Computed values

According to r²SCAN+D4, rhombohedral Bi2O3 (R-3c) has a formation energy per atom of -1.29 eV per atom. In the lab, Bi2O3 (P21/c) shows a formation enthalpy of -1.189 eV/atom (291 K). At the r²SCAN+D4 level, monoclinic IrO2F3 (C2/m) shows a formation energy per atom of -1.03 eV per atom. According to DFT-r2SCAN, orthorhombic AcGdO3 (Pnma) has a formation energy per atom of -3.65 eV per atom. At the DFT-PBE level, monoclinic Cr3Ba2Cs2F12 (C2/m) shows a formation energy per atom of -2.85 eV per atom. At the r²SCAN+rVV10 level, U3ZrSb5 (P63/mcm) shows a formation energy per atom of -0.73 eV per atom. According to DFT-r2SCAN, monoclinic InSb (C2/m) has a formation energy per atom of -0.04 eV per atom. Experiment gives InSb (F-43m) a formation enthalpy of -30.5 kJ/mol. According to DFT-r2SCAN, orthorhombic Ni3VB5 (Cmcm) has a formation energy per atom of -0.42 eV per atom. At the DFT-r2SCAN level, monoclinic Sn3TlSrK3 (Cc) shows a formation energy per atom of -0.38 eV per atom. According to DFT-r2SCAN, IrSi3P3 (Cmc21) has a formation energy per atom of -0.50 eV per atom. At the DFT-r2SCAN level, monoclinic Mn2Co3Li5O10 (C2) shows a formation energy per atom of -1.90 eV per atom. According to DFT-PBE, antiperovskite Cr3AsN has a formation energy per atom of -0.30 eV per atom. According to DFT-r2SCAN, tetragonal HfH2 has a formation energy per atom of -0.53 eV per atom. In the lab, it shows a formation enthalpy of -0.4906 eV/atom (H2 reaction calorimetry at 334 K).